Calculated properties

Within DFT-PBEsol, Ca2ZnAl3 in R-3m is found to have a bulk modulus of 58 GPa.

LiCNS in R3m was studied in rev-vdW-DF2, where its bulk modulus equals 17 GPa.

B7P3As2Sb2 in R3m was studied in DFT-PBEsol, where its bulk modulus equals 137 GPa.

Within MACE-MPA-0 (machine-learned potential), Sr3Sc2O5S in P4/mmm is found to have a bulk modulus of 104 GPa.

Within DFT-PBEsol, Ca2PdSn3 in Cm is found to have a bulk modulus of 57 GPa.

Rb2Cu2SSe in Amm2 was studied in DFT-PBEsol, where its bulk modulus equals 18 GPa.

Mg2ZnBN3 in P63/mmc was studied in PET-OMat-S (machine-learned potential), where its bulk modulus equals 109 GPa.

In2Ga5As7 in I-4m2 was studied in PET-OMAD-S (machine-learned potential), where its bulk modulus equals 60 GPa.

Ni2P in Fm-3m was studied in DFT-r2SCAN, where its bulk modulus equals 198 GPa.

Within DFT-PBEsol, Ta7Mo in Cmmm is found to have a bulk modulus of 215 GPa.

Within SevenNet-0 (machine-learned potential), Sc3Ti3Ru2Al4 in I4/mmm is found to have a bulk modulus of 107 GPa.

As measured, Sb2Te2Se (R-3m) has a bulk modulus of 44 GPa (powder, high-pressure X-ray diffraction). Within DFT (LDA), Sb2Te2Se in Immm is found to have a bulk modulus of 43 GPa.

Ba3As2P4N8O6 in P-1 was studied in DFT-PBEsol, where its bulk modulus equals 81 GPa.

Within PET-OMat-S (machine-learned potential), MoTiCN in P2/m is found to have a bulk modulus of 282 GPa.

CuPtAg4 in C2/m was studied in EAM (force field), where its bulk modulus equals 138 GPa.

Within PET-MAD-S 1.6 (machine-learned potential), NbMo5PtAl in Pmm2 is found to have a bulk modulus of 205 GPa.